DFT results

- rhombohedral NaScTi2O6 in R3, No. 146: HSE06 (remark: without LO-TO splitting) ω_max(Γ) 830 cm⁻¹
- orthorhombic BaCdO2 in Pnma, No. 62: r2SCAN (remark: without LO-TO splitting) ω_max(Γ) 484 cm⁻¹
- orthorhombic KCuZrSe3 in Cmcm, No. 63: r2SCAN+rVV10 (remark: without LO-TO splitting) ω_max(Γ) 236 cm⁻¹
- monoclinic Rb2MoSe4 in P2_1/m, No. 11: r2SCAN+rVV10 (remark: without LO-TO splitting) ω_max(Γ) 357 cm⁻¹
- tetragonal NaHF2 in I4/mcm, No. 140: r2SCAN (remark: without LO-TO splitting) ω_max(Γ) 1392 cm⁻¹; vs experiment: NaHF2 (R-3m): highest zone-centre phonon 1500 cm⁻¹ (A2u, HF2 asymmetric stretch, broad band, vibrational and neutron spectroscopy)
- K2Pd(CN)4 in P21/c: HSE06 (remark: without LO-TO splitting) ω_max(Γ) 2263 cm⁻¹
- monoclinic BiO(IO3) in P2_1/c, No. 14: r2SCAN+rVV10 (remark: without LO-TO splitting) ω_max(Γ) 780 cm⁻¹
- defect chalcopyrite CdAl2S4 in I-4: r2SCAN (remark: without LO-TO splitting) ω_max(Γ) 450 cm⁻¹; vs experiment: highest zone-centre phonon 446.9 cm⁻¹ (single crystal, Raman scattering at room temperature)
- orthorhombic MgS3 in Fdd2, No. 43: r2SCAN (remark: without LO-TO splitting) ω_max(Γ) 455 cm⁻¹
- rhombohedral TlAsTe2 in R-3m, No. 166: r2SCAN (remark: without LO-TO splitting) ω_max(Γ) 158 cm⁻¹
- rhombohedral TlLaO2 in R-3m, No. 166: HSE06 (remark: without LO-TO splitting) ω_max(Γ) 421 cm⁻¹
- rhombohedral Tl2PbW2O8 in R-3m, No. 166: r2SCAN+rVV10 (remark: without LO-TO splitting) ω_max(Γ) 953 cm⁻¹
- chalcopyrite LiInTe2 in I-42d, No. 122: r2SCAN (remark: without LO-TO splitting) ω_max(Γ) 316 cm⁻¹
- Mg6SbPN2 in Imm2: r2SCAN (remark: without LO-TO splitting) ω_max(Γ) 511 cm⁻¹
- rhombohedral ordered CaHf0.5Zr0.5N2 in R-3m, No. 166: r2SCAN (remark: without LO-TO splitting) ω_max(Γ) 642 cm⁻¹
- rhombohedral Bi2S3 in R-3m, No. 166: r2SCAN+rVV10 (remark: without LO-TO splitting) ω_max(Γ) 269 cm⁻¹
- orthorhombic Na6BiTeF in Cmcm, No. 63: r2SCAN (remark: without LO-TO splitting) ω_max(Γ) 334 cm⁻¹
- monoclinic Hf2GeN2I4 in Pm, No. 6: r2SCAN+D4 (remark: without LO-TO splitting) ω_max(Γ) 654 cm⁻¹
- Sr2BrCl3 in Pn-3m: r2SCAN+rVV10 (remark: without LO-TO splitting) ω_max(Γ) 194 cm⁻¹
- monoclinic ordered As2Te1.5S1.5 in P2_1, No. 4: r2SCAN (remark: without LO-TO splitting) ω_max(Γ) 369 cm⁻¹
- orthorhombic RbCdHfF7 in Cmcm, No. 63: r2SCAN (remark: without LO-TO splitting) ω_max(Γ) 599 cm⁻¹
- rhombohedral BiBO3 in R-3c, No. 167: HSE06 (remark: without LO-TO splitting) ω_max(Γ) 1249 cm⁻¹
- rhombohedral LiBiTi2O6 in R3, No. 146: HSE06 (remark: without LO-TO splitting) ω_max(Γ) 836 cm⁻¹
- LiICl4 in P-1: r2SCAN+rVV10 (remark: without LO-TO splitting) ω_max(Γ) 359 cm⁻¹
- trigonal ordered Na0.5Li1.5ZrN2 in P3m1, No. 156: r2SCAN (remark: without LO-TO splitting) ω_max(Γ) 659 cm⁻¹
- tetragonal Sr2TiGeO6 in P4/mmm, No. 123: r2SCAN (remark: without LO-TO splitting) ω_max(Γ) 754 cm⁻¹
- NaNO3 in Ama2: r2SCAN (remark: without LO-TO splitting) ω_max(Γ) 1495 cm⁻¹; vs experiment: NaNO3 (R-3c): highest zone-centre phonon 1384 cm⁻¹ (powder, film, micro-Raman)
- TiWO2F6 in Amm2: r2SCAN+rVV10 (remark: without LO-TO splitting) ω_max(Γ) 1009 cm⁻¹
- monoclinic Lu2TaReN6 in Pc, No. 7: r2SCAN+rVV10 (remark: without LO-TO splitting) ω_max(Γ) 945 cm⁻¹
- NaAuTe in Pmma: r2SCAN (remark: without LO-TO splitting) ω_max(Γ) 194 cm⁻¹
- hexagonal NaAs4O6Br in P6/mmm, No. 191: r2SCAN+rVV10 (remark: without LO-TO splitting) ω_max(Γ) 818 cm⁻¹
- monoclinic CsCaTaO4 in P2_1/m, No. 11: r2SCAN (remark: without LO-TO splitting) ω_max(Γ) 780 cm⁻¹